Simulation summary

r2SCAN meta-GGA gives vacancy-ordered double perovskite Rb2SeBr6 [Fm-3m] (at 2 gigapascals) (remark: doubtful) a hole mass (harmonic mean over directions) of 0.952 m_e. GGA-PBEsol predicts that Zr2FeIr2CoAl2 [P-4m2] has a density of states within about 0.2 eV of the Fermi level of 0.329 states/eV per atom, a spin polarisation near the Fermi level of -4.35 % and a largest spin moment on one atom of 0.955 μB. r2SCAN meta-GGA gives In3Pd2Y3 [P-62m] (biaxially strained by -1.6% in the (0001) plane) a density of states within about 0.2 eV of the Fermi level of 0.614 states/eV per atom and a mean in-plane stress, positive in tension of -1.783 GPa. GGA-PBEsol gives NaCaPbNbO6 [F-43m] (remark: doubtful) a hole mass (harmonic mean over directions) of 1.483 m_e. GGA-PBEsol predicts that Zr3C2 [P4/mbm] has a density of states within about 0.2 eV of the Fermi level of 0.550 states/eV per atom, a shear modulus (Hill average) of 114.8 GPa, a Young's modulus (Hill average) of 284.7 GPa, an elastic constant C11 of 367.7 GPa, an elastic constant C12 of 83.89 GPa and an elastic constant C13 of 100.6 GPa. HLE17 gives ordered Al0.5In0.5S [R3m] (using the ScInS2 cell parameters) (remark: doubtful: a control may not isolate what it is meant to, or may not be quite as described) a calculated smallest direct gap of 2.167 eV. GGA-PBEsol gives Al4Ni2CoIr [Amm2] a net magnetic moment of 0.04 μB per atom. r²SCAN+D4 predicts that HgN3 [P21/c] (at 1.5 gigapascals) has a calculated band gap of 2.54 eV. HSE06 hybrid DFT gives HfN [P63/mmc] (-0.75% [0001] uniaxial strain) a calculated band gap of 0.00 eV. In experiments on unstrained HfN (Fm-3m), the band gap is 0 eV (a metal, no gap). PET-OMat-S (machine-learned potential) gives MgBeSi2P4 [I-4] a formation energy of -0.37 eV per atom. r2SCAN meta-GGA gives AuScHg [P-62m] a volume of 20.0 Å³ per atom. HSE06 hybrid DFT predicts that Hf3Co2Pt2Si5 [Pmm2] has a density of states within about 0.4 eV of the Fermi level of 0.326 states/eV per atom. GGA-PBEsol gives karelianite (V2O3) (biaxially strained by -1% in the (11-20) plane) (remark: doubtful) an energy relative to the unstrained cell of 2.639 meV/atom and a mean in-plane stress, positive in tension of -4.200 GPa. GGA-PBEsol gives Ni2La2O7 [Fd-3m] a longitudinal speed of sound in a polycrystal of 6.487 km/s, a transverse speed of sound in a polycrystal of 3.300 km/s and an elastic Debye temperature of 481.8 K. GGA-PBEsol predicts that orthorhombic Mo2C (biaxially strained by +0.5% in the (100) plane) has a volume of 12.3 Å³ per atom. GGA-PBEsol gives NbLiSe3 [R-3] a lowest optical phonon at the zone centre (negative if imaginary) of 54.58 cm⁻¹. GGA-PBEsol predicts that Cu2Co [P-3m1] has a volume of 11.1 Å³ per atom. HISS gives Cu3Co [Cmcm] (udud magnetic order) a density of states within about 0.4 eV of the Fermi level of 0.263 states/eV per atom and a largest spin moment on one atom of 1.919 μB. HSE06 hybrid DFT predicts that Bi4Ba5 [Cmce] (at 1 gigapascals) has a calculated band gap of 0.46 eV. HSE06 hybrid DFT predicts that ordered Hf0.5Zr0.5Si2C3 [Cm] (biaxially strained by +1% in the (001) plane) has a lattice constant a of 5.621 Å, a lattice constant b of 9.977 Å, a lattice constant c of 5.505 Å, a density of 5.188 g/cm³, a mean distance to the nearest neighbour of 1.931 Å and a shortest distance from Hf to its first shell of neighbours of 2.119 Å. MACE-MPA-0 (machine-learned potential) predicts that Hf2MoCoIr2Si3 [Amm2] has a formation energy of -0.84 eV per atom. r2SCAN meta-GGA gives In3GaSb4 [I-42m] a lattice constant a of 6.454 Å, a lattice constant c of 25.76 Å, a density of 5.579 g/cm³, a mean distance to the nearest neighbour of 2.738 Å, a shortest distance from Sb to its first shell of neighbours of 2.680 Å and a longest distance from Sb to its first shell of neighbours of 2.841 Å. DD-RSH-CAM gives Sn4HfS4Se6 [P3m1] (biaxially strained by +2% in the (0001) plane) an onset of strong absorption (10 per μm) of 2.456 eV, a reflectance at 589 nm of 29.61 %, a refractive index at 589 nm of 3.377, an extinction coefficient at 589 nm of 0.176, a refractive index at 193 nm of 2.482 and an extinction coefficient at 193 nm of 2.263. r2SCAN meta-GGA gives Ni13Pd2 [P-1] (using the Pd2Cu13 cell parameters) a mean distance to the nearest neighbour of 2.491 Å and a mean distance from the Ni site to its 12 nearest neighbours of 2.561 Å. PBEsol+DMFT predicts that Co7In [Fm-3m] has a largest lasting moment of a d shell in the paramagnet of 0.823 μB, a largest instantaneous moment of a d shell of 1.667 μB and a mass enhancement of the quasiparticles of 2.298. r2SCAN meta-GGA gives ordered BaIn1.5Ga0.5O4 [P3] a hole mass (harmonic mean over directions) of 0.996 m_e. HSE06 hybrid DFT predicts that TiV3In2Ge2 [P3m1] has a volume of 17.5 Å³ per atom. HSE06 hybrid DFT predicts that ordered Mg0.2Zn0.8Se0.8Te0.2 [Imm2] has a calculated band gap of 2.22 eV. PBEsol+DMFT predicts that NbAu2Co [P4/mmm] (on the lattice of NbIr2Co) has a largest lasting moment of a d shell in the paramagnet of 0.447 μB, a largest instantaneous moment of a d shell of 1.807 μB and a mass enhancement of the quasiparticles of 1.337. GGA-PBEsol predicts that Ba2HFBr2 [P-4m2] has a bulk modulus of 39 GPa. rSCAN gives In2Y3N5 [Immm] a calculated smallest direct gap of 1.268 eV. r2SCAN meta-GGA predicts that Mg3BN3 [P4/mmm] (-0.75% biaxial strain in the (100) plane) (remark: without LO-TO splitting) has a highest zone-center phonon frequency of 1789 cm⁻¹.